{"compound": "Pd₂BaPAs", "space_group": "P4/mmm, #123", "method": "revPBE", "remark": "doubtful", "density of electronic states g(E) within roughly 0.4 eV on either side of the Fermi level [states/eV per atom]": 0.406}
{"compound": "rhombohedral antimony", "system": "(112̄0) facet, slab thickness = 6.5 Å", "method": "GGA-PBEsol", "E_vac − E_CBM [eV]": 4.5}
{"compound": "Cd2HgS2Se", "space_group": "P3m1", "method": "GGA-PBE", "lowest zone-center optical phonon frequency (negative if imaginary) [cm-1]": 27.61}
{"compound": "PtSnS₄", "space_group": "C2/m, #12", "method": "optB88-vdW", "remark": "doubtful", "harmonic average of the effective mass of holes over crystal directions [m_0]": 0.568}
{"compound": "PtNi₂Fe", "space_group": "P4/mmm, #123", "method": "EAM (force field)", "V/N [Å^3/atom]": 12}
{"compound": "NbTaS₂Se₂", "space_group": "Cm, #8", "method": "rev-vdW-DF2", "calculated bandgap [eV]": 0.0}
{"compound": "SnAlY₂Ge₂", "space_group": "C2/m, #12", "system": "(100) facet, slab thickness = 5.2 Å", "method": "GGA-PBE", "density of electronic states g(E) within roughly 0.2 eV on either side of the Fermi level [states/eV per atom]": 0.390}
{"compound": "Au₄ZrHf", "space_group": "C2/m, #12", "method": "PET-OMAD-S (machine-learned potential)", "ΔE_f [eV per atom]": -0.6}
{"compound": "4H-Cu", "space_group": "P63/mmc", "system": "(0001) surface, 10.4 Å film", "method": "GGA-PBE", "remark": "doubtful: it includes the strain energy of another functional's geometry", "surface energy [J/m^2]": 1.3, "measured": "Cu (phase not stated): mean surface energy 1.72 J/m² (at the melting point)"}
{"compound": "Ti3Ta3C4Si2", "space_group": "P3m1", "system": "neutral C vacancy (site 3 of 4), 48-atom cell", "method": "GGA-PBE", "density of electronic states g(E) within roughly 0.4 eV on either side of the Fermi level [states/eV per atom]": 0.409}
{"compound": "Ge₃Si₅", "space_group": "P1, #1", "system": "B_Si (site 5 of 5), substituted fraction x = 1/20", "method": "vdW-DF", "calculated width of the largest electronic gap close to E_F [eV]": 0.279, "calculated electronic gap between occupied and empty levels [eV]": 0.000}
{"compound": "gallium nitride", "system": "(101̄0) facet, slab thickness = 11.0 Å", "method": "LDA", "E_vac − E_CBM [eV]": 4.3, "measured": "electron affinity 4.06 eV ((10-10) face, scanning tunnelling spectroscopy in vacuum)"}
{"compound": "Bi₃Sb₂AsSe₃Te₆", "system": "sheet", "method": "PET-OMAD-S (machine-learned potential)", "ΔE_f [eV per atom]": -0.2}
{"compound": "BiAgK₂", "space_group": "Cmcm, #63", "method": "PW91", "harmonic average of the effective mass of holes over crystal directions [m_0]": 1.296}
{"compound": "InTi₃N₄", "space_group": "Pm3̄m, #221", "system": "neutral Vac_N (next to 2 In and 4 Ti), pure-element reservoirs, 32-atom supercell", "method": "PET-MAD-S 1.6 (machine-learned potential)", "energy of formation [eV]": 1.4}
{"compound": "RhLaSi₃", "space_group": "I4mm, #107", "system": "(100) facet, slab thickness = 8.5 Å", "method": "GGA-PBEsol", "E_vac − E_F [eV]": 4.0}
{"compound": "Sr2HfTiO6", "space_group": "I4/m", "system": "Sn substituting for Ti, 1 in 4", "method": "GGA-PBEsol", "unit-cell edge length a [angstrom]": 5.625, "cell length c [angstrom]": 8.089, "average distance from the dopant site to its 6 nearest neighbors [angstrom]": 2.038, "per-atom volume change ΔV/V_0 [%]": 1.465}
{"compound": "InAlP₂", "space_group": "P4̄m2, #115", "method": "GGA-PBEsol", "ρ [g/cm³]": 3.718, "mean nearest-neighbour distance [angstrom]": 2.420, "mean interatomic distance between aluminum and its 4 nearest neighbouring atoms [angstrom]": 2.385, "mean interatomic distance between indium and its 4 nearest neighbouring atoms [angstrom]": 2.527}
{"compound": "Cr", "space_group": "Im-3m", "method": "MEAM (force field)", "V/N [Å^3/atom]": 12, "measured": "volume 11.99 Å³/atom (diffraction)"}
{"compound": "lithium bismuthide", "space_group": "P6₃/mmc, #194", "system": "(0001) facet, slab thickness = 8.5 Å", "method": "HSE", "E_vac − E_CBM [eV]": 1.9}
{"compound": "rutile chromium dioxide", "space_group": "P4₂/mnm, #136", "method": "MACE-MPA-0 (machine-learned potential)", "V/N [Å^3/atom]": 10, "measured": "volume 9.50 Å³/atom (diffraction)"}
{"compound": "CsRbSiBrI5", "space_group": "Imm2", "system": "(010) surface, 15.9 Å film", "method": "MS2", "calculated direct band gap [eV]": 0.767}
{"compound": "CuSi₂P₃", "space_group": "P3m1, #156", "system": "As_P (next to 4 Si), substituted fraction x = 1/12", "method": "GGA-PBEsol", "density of electronic states g(E) within roughly 0.4 eV on either side of the Fermi level [states/eV per atom]": 0.363}
{"compound": "Sc2AlGaN4", "space_group": "Cm", "method": "WC", "CBM effective mass [m_0]": 0.39}